Calculated properties

[PBEsol] alpha-strontium metasilicate, +2.4% biaxial strain parallel to (001): static dielectric constant = 8.3 [experiment: unstrained SrSiO3 (C2/c): static permittivity 7 (approximate value)]
[PBEsol] LiO2RbZn [#119]: static dielectric constant = 14.7
[PBEsol] Al6WO12 [R-3]: static dielectric constant = 21.0
[PBEsol] beta-lutetium pyrosilicate, biaxially strained by +3% in the (100) plane, cell otherwise fixed: static dielectric constant = 9.7
[PBEsol] CaCu2S4Si [#121]: static dielectric constant = 10.7
[r²SCAN+D3(BJ)] zircon-type hafnium orthosilicate, +3% biaxial strain parallel to (001): static dielectric constant = 12.1 [experiment: unstrained HfSiO4 (I41/amd): static permittivity 9.71 (powder, LCR meter at 1 MHz)]
[r2SCAN] AgGaSe4Si [#82]: static dielectric constant = 9.2
[r2SCAN] 15R-SiC [R3m], at 5 GPa: static dielectric constant = 9.8 [experiment: SiC (15R, R3m) at ambient pressure: static permittivity 9.7 (in the basal plane)]
[PBEsol] rock-salt strontia [#225], biaxially strained by +1.6% in the (001) plane, cell otherwise fixed: static dielectric constant = 22.2 [experiment: unstrained SrO (cubic, Fm-3m): static permittivity 13.3]
[r2SCAN] ZnTa2O6 [P42/mnm]: static dielectric constant = 39.2 [experiment: ZnTa2O6 (Pbcn): static permittivity 38 (ceramic, 298 K)]
[PBEsol] GeMoN4Na2 [#82]: static dielectric constant = 13.2
[PBEsol] Y2InCu3O6 [C2/m], at 8 GPa: static dielectric constant = 10.2
[PBEsol] AsCa4ClTe2 [#139]: static dielectric constant = 18.7
[r2SCAN] titanium tetrafluoride [#43]: static dielectric constant = 10.1
[PBEsol] Ba2O6PdZr [#225] (remark: doubtful): static dielectric constant = 23.6
[PBEsol] Al3As2Sb [#186] (remark: doubtful): static dielectric constant = 12.3
[r2SCAN] CaFH2Rb [#123], under uniaxial strain of +0.8% in the [100] direction: static dielectric constant = 10.7
[PBEsol] copper(I) tetracyanoborate [#215], +1.2% biaxial strain parallel to (111): static dielectric constant = 3.4
[r2SCAN] AgBiBr6Na2 [#146]: static dielectric constant = 11.2
[PBEsol] CsGeIO6 [#149], at the lattice parameters of RbGeO6I: static dielectric constant = 7.1
[PBEsol] CuFSrTe [#129], under uniaxial strain of +2.4% in the [100] direction (remark: doubtful): static dielectric constant = 14.2
[PBEsol] wurtz-stannite Ag2S4SiZn: static dielectric constant = 9.2
[GAM] LuSF [P4/nmm]: static dielectric constant = 22.1
[r²SCAN+D3(BJ)] Mg2SO [Cmmm]: static dielectric constant = 6.4